Simulation summary

monoclinic copper germanium sulphide, [001] axis strained by +1.6%, remaining dimensions unchanged / hybrid DFT (HSE06) / calculated band gap 1.2 eV; vs measured: unstrained Cu2GeS3 (Cc): band gap = 1.65 eV (powder, 295 K, quantum-efficiency edge)
Li₂In₂Se₃Te (space group #5) / DFT (PBEsol) / calculated band gap 1.5 eV
ordered PbS₀.₆Se₀.₄ (space group #12) / hybrid DFT (HSE06) / calculated band gap 0.8 eV
Rb₂TeS₂ (space group #36), +1% isotropic strain within the (001) plane / B3PW91 / calculated band gap 2.4 eV
ZnIn2TiO6 (space group R3) / hybrid DFT (HSE06) / calculated band gap 4.0 eV
calcium trisulfide (CaS₃) (space group #41) / DD-RSH-CAM / calculated band gap 2.4 eV
disodium diselenide (NaSe) (space group #160) / hybrid DFT (HSE06) / calculated band gap 1.4 eV
ordered In₀.₂₅Ga₀.₇₅Sb (space group #25) / DFT (r2SCAN) / calculated band gap 0.2 eV; vs measured: In0.25Ga0.75Sb (alloy, F-43m): band gap = 0.5 eV (polycrystal, 300 K, electrical and optical)